DFT results

When Mo₂FeRbO₈ [P3̄m1, No. 164] (uniaxial [11̄00] strain of -3%) is calculated with LDA, the max. atomic spin moment m_s is 0.892 μ_B, the E(ε) − E(0) is 2.070 meV atom⁻¹ and the uniaxial stress (tension positive) is 0.210 GPa. In the lab, unstrained Mo2FeRbO8 (P-3) shows an ordered moment of 3.9 μB (for Fe, 2 K, neutron diffraction).
We ran PBEsol on calcite CaCO3 [R-3c] and found that its hole effective mass (harmonic mean over directions) is 2.460 m_0.
When a nanosheet of PbO is calculated with HSE06, the IP is 5.17 eV.
We ran PBEsol on SnSi₃Ge₄ [I4̄2m, No. 121] (+1.2% [001]/[110] shear strain) (remark: without LO-TO splitting) and found that its highest-frequency Γ mode without LO–TO splitting is 401 cm^-1.
We ran AM05 on Ge₅Si₃ [P3m1, No. 156] ((0001) biaxial strain, ε_∥ = +3%, ε_⊥ = 0) and found that its E(ε) − E(0) is 22.54 meV atom⁻¹ and its half-trace of the in-plane stress tensor (compression negative) is 5.093 GPa.
When hexagonal FeTe is calculated with rev-vdW-DF2, the net magnetic moment μ is 0.82 μB per atom.
We ran PBEsol on Al₃Y [Fm3̄m, No. 225] and found that its crystallographic density D_x is 3.609 g cm⁻³, its average nearest-neighbor distance ⟨d_NN⟩ is 2.939 Å, its cell length a is 6.787 Å and its average Al-site bond length (8 nearest neighbors) is 2.939 Å. When Al3Y (phase not stated) is measured, the density is 3.613 g/cm³ (X-ray density).
We ran PBE on Ga₄YN₅ [R3̄m, No. 166] and found that its average volume per atom is 10.9 Å³/atom.
We ran PBE on Sr2ZrTiO6 [Pmm2] and found that its E_form is -3.18 eV per atom.
We ran PBEsol on HfSnO4 [Cmmm] (+1% biaxial strain in the (001) plane) and found that its E(ε) − E(0) is 2.450 meV atom⁻¹ and its half-trace of the in-plane stress tensor (compression negative) is 3.359 GPa.
When SiSn [P3̄m1, No. 164] is calculated with MS2 (remark: doubtful), the DOS near E_F (about ±0.2 eV) is 0.215 states/eV per atom.
We ran PBEsol on Cr₃Si [Fm3̄m, No. 225] ((110) biaxial strain, ε_∥ = +3%, ε_⊥ = 0) (remark: doubtful) and found that its DOS near E_F (about ±0.2 eV) is 0.806 states/eV per atom, its mean Fermi velocity ⟨v_F⟩ is 2.392 10⁵ m/s, its spin polarization ratio near the Fermi energy is -25.01 %, its max. atomic spin moment m_s is 1.184 μ_B, its E(ε) − E(0) is 26.36 meV atom⁻¹ and its half-trace of the in-plane stress tensor (compression negative) is 12.15 GPa.
When Cd₃S₂Te [P3m1, No. 156] is calculated with PBE, the average volume per atom is 29.0 Å³/atom.
We ran PBE on Sc₂HgS₄ [P4̄2m, No. 111] (cell parameters taken from HgGa₂S₄) and found that its calculated electronic band gap is 1.06 eV.
We ran PBEsol on CeRhZn2In3 [P-4m2] and found that its E_form is -0.34 eV per atom.
When beta-Sn₃N₄ is calculated with LDA (remark: doubtful: the gap is so narrow that the bands may be inverted), the hole effective mass (harmonic mean over directions) is 2.286 m_0.